Computed values

Q: What does HSE give for Sr2SeH2 (I4/mmm) (+6.75% shear deformation between [110] and [001])?
A: The calculated smallest direct gap is 3.297 eV.

Task: estimate the r2SCAN+rVV10 result for SnGa2MgO6 (P-3m1).
Answer: calculated smallest direct gap 1.050 eV

Task: estimate the HSE result for Zn2MgO3 (P-3m1).
Answer: calculated smallest direct gap 3.696 eV
Experiment gives Zn2MgO3 (alloy, P63mc) a band gap of 3.99 eV (film, optical transmission).

Q: What does B3PW91 give for CuGaSe2 (P-4m2)?
A: The calculated smallest direct gap is 1.220 eV.
Experiment gives CuGaSe2 (I-42d) a band gap of 1.68 eV (bulk).

Task: estimate the rev-vdW-DF2 result for AlGaSc2N4 (P4/mmm) (+1.2% biaxial strain parallel to (001)).
Answer: calculated smallest direct gap 0.823 eV

Q: What does GGA-PBEsol give for kesterite-type ZnAg2GeSe4 (remark: doubtful: the gap is so narrow that the bands may be crossed or inverted)?
A: The calculated smallest direct gap is 0.100 eV.

Q: What does HSE give for ZnMg3O4 (P-6m2) (P = 3 GPa)?
A: The calculated smallest direct gap is 4.631 eV.

Task: estimate the GW (G₀W₀@HSE06) result for HgZnSe2 (Cm).
Answer: calculated smallest direct gap 1.064 eV